When Ru3NbTaCa in I4/mmm, tetragonal is calculated with r²SCAN+SOC, the mean atomic volume is 17.2 Å³/atom.

When silicon phosphide (SiP) in R3m, rhombohedral is calculated with rVV10, the mean atomic volume is 20.9 Å³/atom. In the lab, SiP (Cmc21) shows a volume of 20.64 Å³/atom (293 K, diffraction).

We ran PBEsol on Zn4Mg5 in I4/mmm, tetragonal and found that its mean atomic volume is 17.9 Å³/atom.

We ran SevenNet-0 (machine-learned potential) on Mo3VB4 in Pm, monoclinic and found that its mean atomic volume is 10.2 Å³/atom.

We ran r2SCAN on Al3In2As3Sb2 in I-4m2, tetragonal and found that its mean atomic volume is 27.7 Å³/atom.

When Sn2PdSc3 in P4/mmm, tetragonal is calculated with r²SCAN+D3(BJ), the mean atomic volume is 20.7 Å³/atom.

When rhombohedral samarium oxyfluoride is calculated with PBEsol, the mean atomic volume is 13.9 Å³/atom.

When Pb2NaLiBrCl5 in P1, triclinic is calculated with PET-OMat-S+D3(BJ) (machine-learned potential), the mean atomic volume is 26.7 Å³/atom.

We ran r²SCAN+D3(BJ) on La2PbI2 in P-3m1 and found that its mean atomic volume is 40.8 Å³/atom.

We ran MACE-MPA-0 (machine-learned potential) on gamma-TeO2 in P212121 and found that its mean atomic volume is 17.0 Å³/atom. In experiments on it, the volume is 15.23 Å³/atom (diffraction).

When TiTaNbMo6 in P312 is calculated with r2SCAN, the mean atomic volume is 16.2 Å³/atom.

When VTiN in P4/nmm, tetragonal is calculated with BEEF-vdW, the mean atomic volume is 11.2 Å³/atom.

When Ag2Sc6Cd3Mg in I4mm, tetragonal is calculated with r2SCAN, the mean atomic volume is 21.4 Å³/atom.

We ran r2SCAN on ZrHfAsP in P-3m1, trigonal and found that its mean atomic volume is 19.1 Å³/atom.

When AlV2N in R-3m, rhombohedral is calculated with PBEsol, the mean atomic volume is 11.6 Å³/atom.

When Y4SnSiS2 in I-4m2 is calculated with r2SCAN, the mean atomic volume is 24.7 Å³/atom.

When CdZn4S4Se in I-4, tetragonal is calculated with HSE06, the mean atomic volume is 21.6 Å³/atom.

When Al2AgNa3B2S8 in C2, monoclinic is calculated with MACE-MPA-0 (machine-learned potential), the mean atomic volume is 19.6 Å³/atom.

When V2HfNb3GeSi2 in Amm2, orthorhombic is calculated with SevenNet-l3i5 (machine-learned potential), the mean atomic volume is 16.1 Å³/atom.

We ran PET-OMAD-S (machine-learned potential) on VTi3N2 in Imma, orthorhombic and found that its mean atomic volume is 11.6 Å³/atom.

When Au3TlO6 in C2/m, monoclinic is calculated with HSE06+D3, the mean atomic volume is 14.2 Å³/atom.

We ran HSE06 on CsRbCd2OSe2 in P-1 and found that its mean atomic volume is 29.1 Å³/atom.

When Ga2AlCu3Te6 in P31m, trigonal is calculated with PBEsol, the mean atomic volume is 26.9 Å³/atom.

When PdCr3 in Pm-3n, cubic is calculated with SOGGA, the mean atomic volume is 12.0 Å³/atom.

When Pd2Ni2PtZr in Imm2, orthorhombic is calculated with SevenNet-l3i5 (machine-learned potential), the mean atomic volume is 15.0 Å³/atom.

When Rh2BaSb in R-3m, rhombohedral is calculated with r²SCAN+rVV10, the mean atomic volume is 24.3 Å³/atom.

We ran r2SCAN on Sn3SiGe2N8 in Cm and found that its mean atomic volume is 11.3 Å³/atom.

When Nb4W3Mo2 in P-3m1 is calculated with PBEsol, the mean atomic volume is 16.3 Å³/atom.

When TiRb2Cl4Br2 in I4/mmm, tetragonal is calculated with r2SCAN, the mean atomic volume is 29.6 Å³/atom.

When CdPb4Te5 in C2/m, monoclinic is calculated with PBEsol (remark: doubtful: it relaxed to a cell whose proportions differ from the given one's by over 8%), the mean atomic volume is 32.0 Å³/atom.

We ran WC on SrSiVBiO8 in P3, trigonal and found that its mean atomic volume is 13.3 Å³/atom.

We ran mBEEF on ordered Pt3Ga0.5Al0.5 in P4/mmm, tetragonal and found that its mean atomic volume is 14.2 Å³/atom.